Task: estimate the PBEsol result for orthorhombic VMo5 (space group No. 65).
Answer: V/N 14.9 Å3/atom

Q: What does SOGGA11 give for IrPTe (space group P213)?
A: The V/N is 18.4 Å3/atom.

In the lab, Sn3PO4F3 (R3) shows a volume of 17.34 Å³/atom (diffraction).
Task: estimate the PBEsol result for Sn3PO4F3 (space group R3).
Answer: V/N 17.1 Å3/atom

Experiment gives unstrained InN (P63mc) a volume of 15.39 Å³/atom (diffraction).
Task: estimate the AM05 result for InN (space group F-43m) (+0.8% biaxial strain in the (001) plane).
Answer: V/N 16.0 Å3/atom

Task: estimate the PBEsol result for monoclinic In3AlN2Sb2 (space group No. 6).
Answer: V/N 20.1 Å3/atom

Task: estimate the AM05 result for tetragonal BaSr2CaPd (space group No. 123).
Answer: V/N 42.5 Å3/atom

Measurements on CuS2 (P21) find a volume of 15.50 Å³/atom (293 K, diffraction).
Task: estimate the r2SCAN result for CuS2 (space group Pnnm).
Answer: V/N 16.4 Å3/atom

Q: What does HSE06 give for hexagonal NaAcSbH (space group No. 187) (+2% [0001] uniaxial strain)?
A: The V/N is 23.9 Å3/atom.

Task: estimate the MS1 result for monoclinic Ge2SnS4 (space group No. 12).
Answer: V/N 22.8 Å3/atom

Task: estimate the Stillinger-Weber (force field) result for monoclinic Cd2ZnSe3 (space group No. 8).
Answer: V/N 25.9 Å3/atom

Q: What does N12 give for orthorhombic Ba6NaCd2In3 (space group No. 71)?
A: The V/N is 38.3 Å3/atom.

Task: estimate the PET-OMat-S (machine-learned potential) result for trigonal HgSnSeTe (space group No. 156).
Answer: V/N 35.9 Å3/atom

Task: estimate the PET-OMat-S (machine-learned potential) result for double perovskite Ba2CdWO6 (space group No. 225).
Answer: V/N 15.3 Å3/atom

Q: What does HSEsol give for orthorhombic RhNiCuAl3 (space group No. 38)?
A: The V/N is 12.8 Å3/atom.

Task: estimate the r2SCAN+D3(BJ) result for orthorhombic Al2NP (space group No. 26).
Answer: V/N 14.5 Å3/atom

Q: What does PBEsol give for trigonal Ga3P2As (space group No. 156)?
A: The V/N is 20.9 Å3/atom.

Task: estimate the HSE06 result for monoclinic MgCuGaSe3 (space group No. 8).
Answer: V/N 23.5 Å3/atom

When unstrained WP2 (Cmc21) is measured, the volume is 14.64 Å³/atom (diffraction).
Q: What does r2SCAN give for orthorhombic WP2 (space group No. 36) (+2% biaxial strain parallel to (001))?
A: The V/N is 15.2 Å3/atom.

Q: What does PBEsol give for monoclinic Cs2KNa3F6 (space group No. 5)?
A: The V/N is 18.6 Å3/atom.

Task: estimate the vdW-DF3-opt2 result for La2Ni2GeAs (space group P-6m2).
Answer: V/N 20.6 Å3/atom

Q: What does r2SCAN+rVV10 give for CaScCo2Pb2 (space group P-3m1)?
A: The V/N is 20.6 Å3/atom.

Q: What does PET-MAD-S 1.6 (machine-learned potential) give for tetragonal Zn2SeS (space group No. 115)?
A: The V/N is 21.1 Å3/atom.

Q: What does WC give for K4Li4SeSTe2 (space group I4mm)?
A: The V/N is 25.9 Å3/atom.

Q: What does rev-vdW-DF2 give for Nb2Pd (space group P4/nmm)?
A: The V/N is 17.1 Å3/atom.